Compound, Space group, Case, lab value, Method, Remark, Result
monoclinic Pb2 Rb2 S1 Te2, #12, -, -, PBEsol, -, calculated Eg 0.93 eV
trigonal N1 Ti2, #162, -, "N1 Ti2 (P42/mnm): formation enthalpy = -397.4 kJ/mol, or -1.373 eV/atom (handbook value quoted as experimental)", LAK, -, E_form -1.31 eV per atom
trigonal Ni1 O6 Se1 Sr1, #149, -, -, r²SCAN, -, cell volume per atom 12.3 Å3/atom
MgAg2Cu, I4/mmm, "+2.4% biaxial strain in the (110) plane, other dimensions held", -, PBEsol, -, softest optical mode frequency at q = 0 (negative if unstable) 82.50 cm-1
triclinic Mo1 S2 Se1 Te1 Zr1, #1, -, -, rVV10, doubtful: it relaxed to a cell whose proportions differ from the given one's by over 8%, N(E) within ~0.4 eV of EF 0.630 states/eV per atom; Mo2S2SeTe–Zr2S2SeTe mixing energy (Cm endmembers as reference) 64.77 meV per atom
tetragonal Eu1 Si2, #139, -, -, PBEsol, -, E_form -0.14 eV per atom
orthorhombic Al1 Au1 Ga2 Ge2 Sc3, #38, -, -, PET-OMAD-S (machine-learned potential), -, softest optical mode frequency at q = 0 (negative if unstable) 69.14 cm-1
hexagonal Cu1 La1, #194, in the unit cell of LaIr, -, WC, doubtful, mean Fermi velocity ⟨vF⟩ 2.587 10⁵ m/s